Simulation summary

Crystal & Space group & Functional & Remark & Result & experimental value \\
\hline
WMo$_2$ intermetallic & I4/mmm & PET-OMAD-S (machine-learned potential) & - & volume per atom 15.5 Å^3/atom & - \\
B1 Mg1 Ni3 & Pm$\bar{3}$m & DFT-PBEsol & - & E$_{form}$ -0.27 eV/atom & - \\
ScAuC (scandium gold carbide) & P6$_3$mc & DFT (r2SCAN) & doubtful & lattice parameter c 7.332 Å & - \\
zinc-blende CdS & - & DFT-PBE & - & volume per atom 25.9 Å^3/atom & volume 24.81 Å³/atom (diffraction) \\
AlCo$_2$Ag intermetallic & P4/mmm & MACE-MPA-0 (machine-learned potential) & - & volume per atom 13.2 Å^3/atom & - \\
alpha-GeTe & R3m & DFT-PBEsol & - & a 4.163 Å; lattice parameter c 10.45 Å; ρ 6.362 g/cm³; average distance from each atom to its closest neighbor 2.836 Å & a = 4.17, c = 10.66 Å (rhombohedral), density 6.2 g/cm³ \\
CaAlSiH & P3m1 & revPBE+D3(BJ) & - & volume per atom 16.2 Å^3/atom & - \\
hexagonal close-packed Lu & - & DFT-PBE & - & average DOS within approximately ±0.2 eV of the Fermi level 1.718 states/eV per atom; mean Fermi velocity ⟨v$_F$⟩ 3.011 10⁵ m/s & - \\